DFT results

r2SCAN, from the optical spectrum predicts that Heusler LuNi2Sn has a plasma frequency of the Drude term of 4.06 eV.
r2SCAN, from the optical spectrum predicts that PtGe (P6_3/mmc) has a plasma frequency of the Drude term of 7.52 eV.
r2SCAN, from the optical spectrum predicts that delta3-MoN has a plasma frequency of the Drude term of 3.41 eV.
r2SCAN, from the optical spectrum predicts that PdAs (Pm-3m) has a plasma frequency of the Drude term of 8.19 eV.
PBEsol, from the optical spectrum predicts that LiMgIn2 (I4/mmm) (wavelength: 300, thickness: 10) has a plasma frequency of the Drude term of 8.29 eV.
r2SCAN, from the optical spectrum gives YNi2B2C (I4/mmm) a plasma frequency of the Drude term of 4.70 eV. In the lab, it shows a plasma energy of 4.25 eV (reflectance and EELS).
PBEsol, from the optical spectrum predicts that SrCu (P6_3/mmc) (wavelength: 555, thickness: 10) has a plasma frequency of the Drude term of 3.76 eV.
r2SCAN+rVV10, from the optical spectrum predicts that ScThS3 (Cmcm) has a plasma frequency of the Drude term of 2.20 eV.
r2SCAN, from the optical spectrum gives TiReTc (P-3m1) a plasma frequency of the Drude term of 4.98 eV.
r2SCAN, from the optical spectrum gives Rh2Al9 (P2_1/c) a plasma frequency of the Drude term of 3.50 eV.
PBEsol, from the optical spectrum gives PbMgTa2O6 (R3) (wavelength: 633, thickness: 200) a plasma frequency of the Drude term of 1.73 eV.
r2SCAN, from the optical spectrum gives ScCrC2 (P6_3/mmc) a plasma frequency of the Drude term of 3.41 eV.
r2SCAN+rVV10, from the optical spectrum predicts that Ba3Sn4F2 (I4/mmm) has a plasma frequency of the Drude term of 5.42 eV.
r2SCAN+rVV10, from the optical spectrum predicts that BaPbBiSb (Pmmm) has a plasma frequency of the Drude term of 5.87 eV.
PBEsol, from the optical spectrum gives MgP (Fm-3m) (wavelength: 532, thickness: 10) a plasma frequency of the Drude term of 6.21 eV.
r2SCAN, from the optical spectrum predicts that NaHg (Pm-3m) has a plasma frequency of the Drude term of 7.29 eV.
r2SCAN, from the optical spectrum gives Mg5Sn3 (P4/nmm) (wavelength: 633, thickness: 10) a plasma frequency of the Drude term of 3.42 eV.
r2SCAN, from the optical spectrum predicts that MgPd2Sn (Cmcm) has a plasma frequency of the Drude term of 5.38 eV.
PBEsol, from the optical spectrum predicts that CaPd2Sn (Fm-3m) (wavelength: 633, thickness: 10) has a plasma frequency of the Drude term of 6.33 eV.
PBEsol, from the optical spectrum predicts that LiMgPt2Sb2 (P-4m2) (wavelength: 633, thickness: 10) has a plasma frequency of the Drude term of 6.38 eV.
r2SCAN, from the optical spectrum predicts that CaScCo4Si4 (P4/mmm) has a plasma frequency of the Drude term of 3.85 eV.
r2SCAN, from the optical spectrum predicts that ZrMoSi (Pnma) has a plasma frequency of the Drude term of 3.03 eV.
r2SCAN, from the optical spectrum gives MgHgPb (I4mm) a plasma frequency of the Drude term of 6.37 eV.
r2SCAN, from the optical spectrum gives CsPt4Si4 (I422) a plasma frequency of the Drude term of 2.86 eV.
r2SCAN, from the optical spectrum predicts that PdAsS (Pmn21) (wavelength: 517, thickness: 200) has a plasma frequency of the Drude term of 4.01 eV.
r2SCAN, from the optical spectrum gives Sc6Ru7Al16 (Fm-3m) a plasma frequency of the Drude term of 2.57 eV.
r2SCAN, from the optical spectrum gives LiMg2Ir (Fm-3m) a plasma frequency of the Drude term of 5.73 eV.
r2SCAN, from the optical spectrum predicts that BaNi2P4 (Immm) has a plasma frequency of the Drude term of 3.52 eV.
r2SCAN, from the optical spectrum gives Mo3NiB3 (Cmcm) a plasma frequency of the Drude term of 3.86 eV.
r2SCAN, from the optical spectrum gives Mg3Pt4Sb4 (P-43m) a plasma frequency of the Drude term of 5.36 eV.
r2SCAN, from the optical spectrum gives L12 HfRh3 a plasma frequency of the Drude term of 6.14 eV.
r2SCAN+rVV10, from the optical spectrum predicts that BaIrIn2 (Cmcm) has a plasma frequency of the Drude term of 3.67 eV.